Task: estimate the r2SCAN result for Ra$_2$CaOsO$_6$ (space group No. 225).
Answer: atomic volume 15.1 Å³/atom

Q: What does r2SCAN give for MgCu$_3$Au$_4$ (space group No. 139)?
A: The atomic volume is 15.2 Å³/atom.

Task: estimate the r2SCAN result for the (201) facet of Fe$_2$NiB (space group No. 62) (remark: perhaps lowered by a distortion).
Answer: specific surface energy 2.48 J/m²

Q: What does r2SCAN+rVV10 give for a neutral vacant Te site in Y$_2$AlTe (space group No. 63) (Te-rich)?
A: The formation energy E$_f$ is 4.16 eV.

Measurements on La2(SeO3)3 (Pnma) find a formation enthalpy of -2852.2 kJ/mol, or -2.1115 eV/atom (298.15 K, solution calorimetry).
Q: What does r2SCAN give for La$_2$(SeO$_3$)$_3$ (space group No. 62)?
A: The heat of formation is -2.04 eV atom⁻¹.

When LiCdBO3 (P-1) is measured, the density is 4.5 g/cm³ (α, triclinic).
Q: What does HSE06+D3 give for LiCdBO$_3$ (space group No. 2)?
A: The theoretical direct gap E$_g$^dir is 4.37 eV, the theoretical band-gap energy (incl. SOC) is 4.36 eV, the density is 4.62 g/cm^3 and the formation energy ΔE$_{cp}$ relative to the most competing phases is 6 meV atom⁻¹.

Q: What does the study of adsorption in the RPA (on RPBE's orbitals and structures) give for the (001) surface of AlTiN2 (space group P4/mmm)?
A: The E$_{top}$ − E$_{other}$ for CO (RPA, most favorable other site) is -0.05 eV.

Q: What does r2SCAN, with faces that a learned potential relaxed and DFT didn't give for MgRuO$_4$ (space group No. 65)?
A: The E$_{form}$ of a 5 nm particle from MLFF-relaxed slabs not re-relaxed in DFT is -1.462 eV atom⁻¹.

Task: estimate the r2SCAN result for Ti$_4$CuO$_2$ (space group No. 164).
Answer: bulk elastic modulus 179 GPa

Task: estimate the r2SCAN result for the (001) facet of Ag$_3$Al (space group No. 59).
Answer: specific surface energy 0.88 J/m²

Task: estimate the r2SCAN result for Cu$_2$MgSiSeS$_3$ (space group No. 8).
Answer: donor level depth E$_C$ − E$_D$ (hydrogenic model) 51.7 meV, effective donor Bohr radius a$_D$ 16.4 angstrom and static dielectric constant for point-charge screening 8.5

Q: What does r2SCAN give for the (114) facet of TaMn$_3$Pt$_{12}$ (space group No. 123)?
A: The CO adsorption energy using the regularized-restored SCAN (r²SCAN) functional is -2.00 eV, the adsorption energy E$_{ads}$ of C at the r2SCAN level is 1.68 eV and the r²SCAN adsorption energy difference ΔE_C − ΔE_CO is 3.68 eV.

Q: What does r2SCANh give for ordered In$_{0.25}$Ga$_{0.75}$Nb$_3$O$_9$ (space group No. 8)?
A: The theoretical electronic band gap is 3.90 eV.

Q: What does r2SCAN+rVV10 give for C$_5$H$_8$O$_5$N$_2$ (space group No. 2)?
A: The heat of formation is -0.69 eV atom⁻¹.

Q: What does r2SCAN give for the (103) facet of CsMoN$_2$ (space group No. 57) (remark: perhaps lowered by a distortion)?
A: The specific surface energy is 0.65 J/m².

Task: estimate the r2SCAN+rVV10 result for AgHg2 (space group I4/mcm).
Answer: theoretical electronic band gap 0.00 eV

Q: What does r2SCANh give for Ca$_{32}$Ti$_7$WN$_{32}$ (space group No. 1)?
A: The heat of formation is -1.31 eV atom⁻¹.

In experiments on KLaCr2O8 (P21/c), the volume is 15.01 Å³/atom (diffraction).
Q: What does r2SCAN+U give for KLaCr2O8 (space group P21/c)?
A: The atomic volume is 15.0 Å³/atom.

Q: What does r2SCAN give for the (21$\bar{3}$2) facet of BaPt$_3$In$_2$ (space group No. 191)?
A: The work function is 3.60 eV.

Q: What does RPBE give for the (001) surface of ThCr2Si2-type LaCo2Si2 (space group I4/mmm)?
A: The RPBE adsorption energy of O is -1.83 eV, the RPBE adsorption energy of C is 2.12 eV and the carbon adsorption energy minus oxygen adsorption energy calculated with the RPBE functional is 3.954 eV.

Task: estimate the the study of a defect (r2SCAN, against HSE06's band edges) result for an interstitial Cu atom in vysotskite (PdS).
Answer: defect formation energy at mid-gap under the most favorable growth conditions 0.25 eV and energy to form the interstitial from its elemental reservoir at a mid-gap Fermi level 0.22 eV

Q: What does HSE06, as a correction to r2SCAN+rVV10 give for the (0001) facet of CsTbS$_2$ (space group No. 194) (remark: 4f levels left out)?
A: The ionization energy I from DFT-HSE06 is 2.38 eV and the E$_{vac}$ − E$_C$ (HSE06) is -0.68 eV.

Task: estimate the r2SCAN+U result for a neutral vacant O site in Zn$_2$FeCr$_3$O$_8$ (space group No. 166) (O-rich).
Answer: formation energy E$_f$ 5.29 eV

Q: What does DD-RSH-CAM with spin-orbit coupling give for Rb$_6$HgS$_4$ (space group No. 186)?
A: The theoretical electronic band gap is 3.66 eV.

Q: What does r2SCAN give for the (110) surface of Ba2AlGe2 (space group Immm)?
A: The work function is 1.90 eV.

Q: What does r2SCAN0 give for Ca23CuHf4O32 (space group Cm)?
A: The density is 4.30 g/cm^3 and the formation energy ΔE$_{cp}$ relative to the most competing phases is 34 meV atom⁻¹.

Task: estimate the r2SCAN result for La$_3$PtSi$_3$ (space group No. 44).
Answer: elastic shear modulus 34 GPa and Young's modulus (Y) 89 GPa

Task: estimate the r2SCAN result for an interstitial O atom in Ti$_5$Si$_4$ (space group No. 92).
Answer: binding energy of a single interstitial O atom 2.83 eV, effective volume of one added oxygen atom 6.2 Å³ and Δμ$_{tot}$ of the cell upon incorporation of a single O atom 0.00 μB

Q: What does r2SCAN give for a neutral vacant O site in cubic SrHfO$_3$ (O-rich)?
A: The formation energy E$_f$ is 6.81 eV.

Task: estimate the derived from the study of a defect (r2SCAN, against HSE06's band edges), and from the study of self-trapping (r2SCAN, with the carrier's self-interaction removed) result for CaZnSi3O8 (space group P-1).
Answer: reaction energy for replacement of a hole by a proton -1.24 eV

Task: estimate the r2SCAN result for CaAu4Sn12 (space group Im-3).
Answer: density 8.39 g/cm^3, formation energy ΔE$_{cp}$ relative to the most competing phases 41 meV atom⁻¹, cohesive energy 3.38 eV atom⁻¹ and density of states at the Fermi level 0.38 per eV per atom

Task: estimate the r2SCAN result for Mn$_3$Ru$_{13}$ (space group No. 38).
Answer: average vacancy-set energy 2.32 eV